Crystal	Symmetry	Case	observed	Method	Remark	Result
ZnAu2Ni	P4/mmm	-	-	rMS-RPBEl	-	density of states within about 0.2 eV of the Fermi level 0.280 states/eV per atom; mean Fermi velocity 4.784 10⁵ m/s
MnIr8	I4/mmm	-	-	DFT (r2SCAN)	-	calculated band gap 0.00 eV
AlInMg	Imma	-	-	DFT (r2SCAN)	-	formation energy 0.07 eV per atom
WTeO6	R-3	-	-	RPA@r2SCAN	-	formation energy -1.53 eV per atom
CaLuTeSe	R3m	-	-	DFT (r2SCAN)	-	volume 26.5 Å³ per atom
AcCsF4	P4/mmm	-	-	SevenNet-l3i5 (machine-learned potential)	-	bulk modulus 45 GPa
A15 AuV3	-	(001)-plane biaxial strain: +1.2%	-	DFT (r2SCAN)	-	density 10.08 g/cm³; mean distance to the nearest neighbour 2.486 Å; shortest distance from V to its first shell of neighbours 2.403 Å; longest distance from V to its first shell of neighbours 2.996 Å; strain normal to the (001) plane -0.719 %
Al4InN3As2	I-4m2	-	-	DFT (LDA)	-	elastic Debye temperature 414.0 K
ScGe	P21/m	-	-	BEEF-vdW	-	volume 19.3 Å³ per atom
Al2Ga3AsSb4	Imm2	uniaxial [010] strain of -1.5%	-	GW (G0W0@HSE06)	-	calculated smallest direct gap 1.282 eV
CrCu3Se4	P-43m	-	-	optB88-vdW	doubtful: it includes the strain energy of another functional's geometry	formation energy -0.29 eV per atom
Sn3S5Se	R3	-	-	r2SCAN+SOC	-	hole mass (harmonic mean over directions) 1.125 m_e
HfZrTi2Ni4Ge4	Pm	+2.25% shear strain between [010] and [001]	-	DFT (PBEsol)	-	energy relative to the unstrained cell 2.182 meV/atom; shear stress 2.007 GPa
Ag2BeSiS4	I-4	-	-	DFT (PBEsol)	-	elastic constant C33 93.47 GPa; elastic constant C44 26.45 GPa; Poisson's ratio (Hill average) 0.359; longitudinal speed of sound in a polycrystal 5.139 km/s; transverse speed of sound in a polycrystal 2.412 km/s; elastic Debye temperature 305.4 K
AgBSe2	Cc	-	-	DFT (r2SCAN)	-	lattice constant a 4.511 Å; lattice constant b 14.97 Å; lattice constant c 5.925 Å; density 4.927 g/cm³; mean distance to the nearest neighbour 2.108 Å; β of the conventional cell 111.3 °
Cu4PtCoSc6	C2/m	-	-	DFT (PBEsol)	-	bulk modulus 110 GPa
W2HfO8	P-3m1	-	-	DFT (LDA)	doubtful: it relaxed to a cell whose proportions differ from the given one's by over 8%	volume 15.3 Å³ per atom
NiTe2	Pnnm	-	-	PET-OMat-S (machine-learned potential)	-	lowest optical phonon at the zone centre (negative if imaginary) 74.21 cm⁻¹
Ba2Sb2O7	Imma	-	-	MACE-MPA-0 (machine-learned potential)	-	volume 15.4 Å³ per atom
Ag2Sr2PAs	P-6m2	-	-	optB86b-vdW	without LO-TO splitting	highest zone-center phonon 218 cm⁻¹
Mo2HfN	P4/nmm	-	-	optB88-vdW	-	density of states within about 0.2 eV of the Fermi level 0.473 states/eV per atom
ZnMgFr2I6	P-3m1	-	-	optB88-vdW	-	volume 40.5 Å³ per atom
In8P7As	F-43m	-	-	DFT (r2SCAN)	-	density 4.815 g/cm³; mean distance to the nearest neighbour 2.563 Å; lattice constant a 11.86 Å; mean distance from the In site to its 4 nearest neighbours 2.569 Å
AlAu2Cd	P4/mmm	-	-	DFT (PBEsol)	-	density of states within about 0.2 eV of the Fermi level 0.257 states/eV per atom; mean Fermi velocity 11.75 10⁵ m/s; shear modulus (Hill average) 20.07 GPa; Young's modulus (Hill average) 57.09 GPa; elastic constant C11 134.1 GPa; elastic constant C12 103.5 GPa
HgZn3S2Se2	C2	-	-	DFT (r2SCAN)	-	hole mass (harmonic mean over directions) 0.283 m_e; highest zone-centre vibration of the computed cell 307.8 cm⁻¹; energy of mixing from Hg2SSe and Zn2SSe in the I-42d structure 8.859 meV/atom
GaAl2Ag3Se6	C2	-	-	DFT (r2SCAN)	-	hole mass (harmonic mean over directions) 0.334 m_e; highest zone-centre vibration of the computed cell 377.8 cm⁻¹; energy of mixing from AgAlSe2 and AgGaSe2 in the P-4m2 structure 0.998 meV/atom
BaAs2	C2/c	-	-	MS1	doubtful	formation energy -0.87 eV per atom
Cu	Fm-3m	(110)-plane biaxial strain: +1%	unstrained Cu (Fm-3m): volume = 11.79 Å³/atom (293 K, diffraction)	DFT (r2SCAN)	-	volume 11.6 Å³ per atom
Al3BP4	R3m	-	-	hybrid DFT (HSE06)	-	calculated band gap 1.85 eV
AlBN2	R3m	uniaxial [0001] strain of +1.5%	-	DFT (r2SCAN)	-	volume 8.3 Å³ per atom
InAgPt2	P4/mmm	-	-	optB86b-vdW	-	lowest optical phonon at the zone centre (negative if imaginary) 90.29 cm⁻¹
AuAg2	I4/mmm	+3% biaxial strain in (001), no Poisson relaxation	-	EAM (force field)	without LO-TO splitting	highest zone-center phonon 125 cm⁻¹